compound & symmetry & case & method & remark & ionization potential (IP) [eV] & measured \\
\hline
In₅GaTe₃Se₃ & Cm, no. 8 & ultrathin sheet, 2 layers & PBE+D3(BJ) & doubtful & 5.2 & - \\
Hf₂TiS₆ & C2/m, no. 12 & ultrathin sheet, 2 layers & PBE+D3(BJ) & - & 6.1 & - \\
TaAsO & P2₁/c, no. 14 & (010) facet, 5.6 Å film & r²SCAN & - & 4.9 & - \\
In3PAsSb & Cm & (010) surface, 8.9 Å film & PBE & - & 4.9 & - \\
scandium(III) selenide (Sc₂Se₃) & Pnma, no. 62 & (010) facet, 5.7 Å film & r²SCAN & - & 6.2 & - \\
Pb₃Se₂Te & I4/mmm, no. 139 & (110) facet, 6.2 Å film & PBE & - & 4.3 & - \\
cadmium telluride (CdTe) & - & slab model of the (110) surface, about 14 Å thick, with Se for the outermost Te & optB88-vdW & - & 5.4 & - \\
perovskite strontium stannate & Pnma, no. 62 & (100) facet, 11.6 Å film & PBEsol & - & 5.9 & SrSnO3 (Pnma): ionisation energy = 8.024 eV (film, 11 nm, in situ UPS) \\
orthorhombic zinc germanium nitride & - & (100) facet, 8.3 Å film & HSE06@PBE & - & 6.5 & - \\
Mg₄ZnO₅ & C2/m, no. 12 & (100) facet, 4.3 Å film & PBEsol & - & 4.4 & - \\
aluminum niobate (AlNbO₄) & Cmmm, no. 65 & (010) facet, 6.6 Å film & PBE & - & 7.1 & - \\
HfPtS2Se2 & Imm2 & (110) surface, 15.8 Å film & PBE & - & 5.6 & - \\
Si₂GeSn & P3m1, no. 156 & (112̄0) facet, 6.1 Å film, hydrogen-capped & r²SCAN & - & 5.2 & - \\
hexagonal molybdenum ditelluride & - & ultrathin sheet, 1 layer & HSE06@PBE & - & 5.0 & MoTe2 (P63/mmc): ionisation energy = 4.9 eV ((0001) face, photoemission) \\
Sn₂SiGe₃ & P3m1, no. 156 & (112̄0) facet, 6.3 Å film, hydrogen-capped & PBEsol & - & 4.7 & - \\
Cr4O4BrCl3 & - & sheet & PBEsol & doubtful & 5.3 & - \\
NaCoF₄ & Cmmm, no. 65 & (010) facet, 3.6 Å film & PBEsol+U & - & 8.0 & - \\
tetragonal silver indium selenide & - & (110) facet, 4.3 Å film & r²SCAN & - & 6.1 & - \\
Bi₃SbSe₆ & - & ultrathin sheet & PBEsol+D3(BJ) & doubtful & 5.9 & - \\
SrTe & - & (110) film, about 9 Å thick, with Ba for the outermost Sr & PBE & - & 3.9 & - \\
InGaS₃ & C2/m, no. 12 & (110) facet, 11.0 Å film & r²SCAN+rVV10 & - & 5.8 & - \\
stolzite (lead tungstate) & - & (001) facet, 8.9 Å film & PBE0@PBE & - & 8.1 & - \\
1T-hafnium disulfide & - & ultrathin sheet, 4 layers & optB88-vdW & - & 6.6 & - \\
Al3N2As & - & (100) film, about 10 Å thick (on the ordered crystal's own axes), with P for the outermost As & PBE+D4 & - & 5.3 & - \\
orthorhombic tridymite (silica) & C222₁, no. 20 & (110) facet, 13.1 Å film & PBE & - & 6.5 & SiO2 (amorphous): ionisation energy = 9.4 eV \\
Ga₃As₂Sb & Imm2, no. 44 & (100) facet, 8.2 Å film & HSE06@PBE & - & 5.1 & - \\
rocksalt indium nitride & - & (001) facet, 18.6 Å film & r²SCAN+D4 & - & 4.3 & - \\
SiSn & P3m1 & (11-20) surface, 4.3 Å film, hydrogen-capped & LDA & - & 5.1 & - \\
CuGaAsBr & R3m, no. 160 & (112̄0) facet, 4.1 Å film & PBE & - & 5.3 & - \\
hafnium carbide (HfC) & P6₃/mmc, no. 194 & (0001) facet, 4.6 Å film & r²SCAN & - & 3.9 & - \\
Al₄P₃Sb & R3m, no. 160 & (112̄0) facet, 9.9 Å film & r²SCAN & - & 5.2 & - \\
α-lithium aluminate & R3̄m, no. 166 & (112̄0) facet, 5.6 Å film & PBEsol & - & 6.0 & - \\